tetragonal Cs₃AsO₄ (cesium arsenate) (I-42m)
functional: DFT (PBE)
density ρ: 4.38 g/cm3
decomposition energy (negative if stable): 52 meV atom⁻¹
cohesive energy per atom: 3.82 eV atom⁻¹

tetragonal Mn₂GeO₆ (P4₂/mnm), transition: Néel
functional: r²SCAN+U fit to orders, Monte Carlo
T_N (fit to magnetic configurations): 46 K

rhombohedral AgInS₂ (silver indium sulfide) (R-3m)
functional: r2SCAN meta-GGA
density ρ: 5.97 g/cm3
decomposition energy (negative if stable): 44 meV atom⁻¹
cohesive energy per atom: 3.33 eV atom⁻¹
experimental value: AgInS2 (chalcopyrite, I-42d): density 4.97 g/cm³

tetragonal Nb₅SiB₃ (I4/mcm)
functional: DFT (PBE)
enthalpy of formation: -0.39 eV atom⁻¹

cubic CsI (cesium iodide) (Fm-3m)
functional: r2SCAN meta-GGA
density ρ: 3.65 g/cm3
decomposition energy (negative if stable): -262 meV atom⁻¹
cohesive energy per atom: 2.74 eV atom⁻¹
experimental value: CsI (CsCl structure, Pm-3m): density 4.525 g/cm³; CsI (Pm-3m): cohesive energy 128.3 kcal/mol (298 K)

tetragonal CaSiO₃ (calcium metasilicate) (I4/mcm)
functional: DFT (PBE)
net spin moment: 0.00 μB per atom

orthorhombic Tl₂GeTe₃ (Pnma)
functional: r²SCAN+rVV10
net spin moment: 0.00 μB per atom

Li2MgS2 (Pmn21)
functional: HSE06 hybrid DFT
enthalpy of formation: -1.49 eV atom⁻¹

Na2Rh3PdB4 (C2)
functional: r2SCAN meta-GGA
volume per atom: 14.1 Å³/atom

gadolinium aluminate perovskite
functional: DFT (PBE)
shear modulus of elasticity: 108 GPa
modulus of elasticity in tension: 270 GPa
experimental value: shear modulus 120 GPa (perovskite, isotropic aggregate)

rock-salt TaC (Fm-3m)
functional: DFT (PBE)
net spin moment: 0.00 μB per atom

LiCo(CO3)2 (P-31c)
functional: r2SCAN meta-GGA
enthalpy of formation: -1.55 eV atom⁻¹

Rb2SnTeO6 (P-31c)
functional: r²SCAN+rVV10
enthalpy of formation: -1.69 eV atom⁻¹

tetragonal Co₂Ge₃Se₄S₄ (I-4)
functional: r2SCAN meta-GGA
site magnetic moment (max.): 2.24 μ_B
saturation magnetic polarisation Js: 0.00 T
FM stabilisation energy against the most favourable competing order: -120 meV per magnetic atom

hexagonal RbLiFe₂O₄ (P-62c)
functional: r2SCAN meta-GGA
site magnetic moment (max.): 3.49 μ_B
saturation magnetic polarisation Js: 0.00 T
FM stabilisation energy against the most favourable competing order: -451 meV per magnetic atom

monoclinic BiAlCl₆ (P2₁)
functional: r²SCAN+rVV10
volume per atom: 28.4 Å³/atom
experimental value: BiAlCl6 (P21/c): volume 29.79 Å³/atom (diffraction)

rhombohedral Rb₂Co₃Pd₁₄ (R-3m)
functional: r2SCAN meta-GGA
enthalpy of formation: 0.07 eV atom⁻¹

Ba2Ca(BO3)2 (R-3m)
functional: r2SCAN meta-GGA
enthalpy of formation: -3.10 eV atom⁻¹

trigonal MgBeTeS (P3m1)
functional: HSE06 hybrid DFT
theoretical minimum direct energy gap: 3.17 eV
density ρ: 3.51 g/cm3
decomposition energy (negative if stable): 84 meV atom⁻¹

orthorhombic Y₂Te₃ (yttrium(III) telluride) (Fddd)
functional: HSEsol
volume per atom: 33.9 Å³/atom

Ni2Fe2Tc2O9 (P-3c1)
functional: r²SCAN+U
density ρ: 6.06 g/cm3
decomposition energy (negative if stable): 49 meV atom⁻¹

orthorhombic TiBr₃ (titanium tribromide) (Cmcm)
functional: r²SCAN+U+rVV10
volume per atom: 28.6 Å³/atom
experimental value: TiBr3 (R-3): volume 28.21 Å³/atom (diffraction)

Ca2Ir6B (Fm-3m)
functional: DFT (PBE)
net spin moment: 0.00 μB per atom

orthorhombic MnSO₄ (manganese sulfate) (Cmcm), double counting: following, kelvin: 600
functional: PBEsol+DMFT at 600 K
magnetic-ion share of the DMFT DOS at the gap edge where that share is smaller (0 if gapless or if a wide band sets the gap): 0.0 %
average long-lived magnetic moment of the Mn atoms from DMFT: 4.9 μ_B

tetragonal GdTa₂Ge₂ (I4/mmm)
functional: r2SCAN meta-GGA
bulk elastic modulus: 138 GPa

KPtTl (Pnma)
functional: r2SCAN meta-GGA
enthalpy of formation: -0.25 eV atom⁻¹

monoclinic Hg₂P₂Se₆ (C2/c)
functional: r²SCAN+D4
volume per atom: 25.8 Å³/atom
experimental value: volume 25.06 Å³/atom (diffraction)

trigonal YTh₂HO₅ (P3m1)
functional: r2SCAN meta-GGA
net spin moment: 0.00 μB per atom

monoclinic Ta₅NbCN₂ (Cm)
functional: r2SCAN meta-GGA
net spin moment: 0.00 μB per atom

tetragonal Sc₃Co₂Sn (P-4m2)
functional: r2SCAN meta-GGA
volume per atom: 19.2 Å³/atom

monoclinic IrP₂ (iridium diphosphide) (P2₁/c)
functional: r²SCAN+rVV10
enthalpy of formation: -0.83 eV atom⁻¹

cubic AuBeAl (F-43m)
functional: r2SCAN meta-GGA
enthalpy of formation: -0.17 eV atom⁻¹